DFT results

At the PET-OMAD-S (machine-learned potential) level, Al₄BiP₃ [Amm2] (remark: without LO-TO splitting) shows a highest optical phonon frequency at Γ of 429 cm^-1.
According to GGA-PBEsol, HfN [P6₃/mmc] (remark: without LO-TO splitting) has a highest optical phonon frequency at Γ of 668 cm^-1.
At the MACE-MPA-0 (machine-learned potential) level, NiO₃V [Cmcm] (remark: without LO-TO splitting) shows a highest optical phonon frequency at Γ of 940 cm^-1.
At the MACE-MPA-0 (machine-learned potential) level, AlAsGa₂Sb₂ [P3m1] (remark: without LO-TO splitting) shows a highest optical phonon frequency at Γ of 296 cm^-1.
At the PET-OMAD-S (machine-learned potential) level, MoN₆W₅ [Imm2] (remark: without LO-TO splitting) shows a highest optical phonon frequency at Γ of 526 cm^-1.
At the GGA-PBE level, AlN₇Ti₆ [C2/m] (remark: without LO-TO splitting) shows a highest optical phonon frequency at Γ of 587 cm^-1.
According to PET-OMat-S+D3(BJ) (machine-learned potential), Bi₂O₂Se [I4/mmm] (uniaxially strained by -2.4% along [001], zero transverse strain) (remark: without LO-TO splitting) has a highest optical phonon frequency at Γ of 440 cm^-1.
At the PBEsol+D3(BJ) level, AlAsInP [R3m] (remark: without LO-TO splitting) shows a highest optical phonon frequency at Γ of 430 cm^-1.
At the r²SCAN level, B2 CoAl [Pm-3m] (remark: without LO-TO splitting) shows a highest optical phonon frequency at Γ of 350 cm^-1.
At the GGA-PBE level, GeSi₄Sn [P3m1] (uniaxial [11̄00] strain of -1.5%) (remark: without LO-TO splitting) shows a highest optical phonon frequency at Γ of 457 cm^-1.
At the PET-OMat-S (machine-learned potential) level, GeS₂Sb₂Te₂ [I4̄m2] (remark: without LO-TO splitting) shows a highest optical phonon frequency at Γ of 230 cm^-1.
According to MACE-MPA-0+D3(BJ) (machine-learned potential), O₄SiTi [Cmmm] (+2% biaxial (001) strain at constant perpendicular cell length) (remark: without LO-TO splitting) has a highest optical phonon frequency at Γ of 808 cm^-1.
At the PBE+D3(BJ) level, CaSe₂ [I4/mmm] (uniaxial [001] strain of +3%) (remark: without LO-TO splitting) shows a highest optical phonon frequency at Γ of 249 cm^-1.
At the Tersoff (force field) level, wurtzite GaAs [P63mc] (+2.4% uniaxial strain along [11-20]) (remark: without LO-TO splitting) shows a highest optical phonon frequency at Γ of 345 cm^-1. As measured, GaAs (P63mc) has a highest zone-centre phonon of 267 cm⁻¹ (nanostructure, Raman scattering at room temperature).
At the SevenNet-0 (machine-learned potential) level, ClLaLuP [R3m] (remark: without LO-TO splitting) shows a highest optical phonon frequency at Γ of 302 cm^-1.
At the rev-vdW-DF2 level, 1T-PtS₂ [P3̄m1] (remark: without LO-TO splitting) shows a highest optical phonon frequency at Γ of 326 cm^-1. Measurements on PtS2 (P-3m1) find a highest zone-centre phonon of 343 cm⁻¹ (film, Raman).
At the GGA-PBE level, In₂PSb [P3m1] (remark: without LO-TO splitting) shows a highest optical phonon frequency at Γ of 278 cm^-1.
At the PET-OMat-S (machine-learned potential) level, C₂GeSi₃ [P6₃mc] (remark: without LO-TO splitting) shows a highest optical phonon frequency at Γ of 836 cm^-1.
At the r²SCAN level, AgLaO₂ [R3̄m] (10 GPa) (remark: without LO-TO splitting) shows a highest optical phonon frequency at Γ of 640 cm^-1.
At the SevenNet-l3i5 (machine-learned potential) level, GaO₈Sc₃Zn₂ [Cm] (remark: without LO-TO splitting) shows a highest optical phonon frequency at Γ of 677 cm^-1.
At the GFN1-xTB (tight binding) level, zinc-blende GaP [F-43m] (+2% uniaxial strain along [110]) (remark: without LO-TO splitting) shows a highest optical phonon frequency at Γ of 301 cm^-1. Experimentally, unstrained GaP (F-43m) has a highest zone-centre phonon of 364.2 cm⁻¹ (far-infrared ellipsometry).
At the optB88-vdW level, AsBrCd₂ [R3m] (remark: without LO-TO splitting) shows a highest optical phonon frequency at Γ of 207 cm^-1.
According to GGA-PBEsol, MgO₃Ta [Pm3̄m] (remark: without LO-TO splitting) has a highest optical phonon frequency at Γ of 654 cm^-1.
At the LDA level, SbAsP2 [P1] (remark: without LO-TO splitting) shows a highest optical phonon frequency at Γ of 331 cm^-1.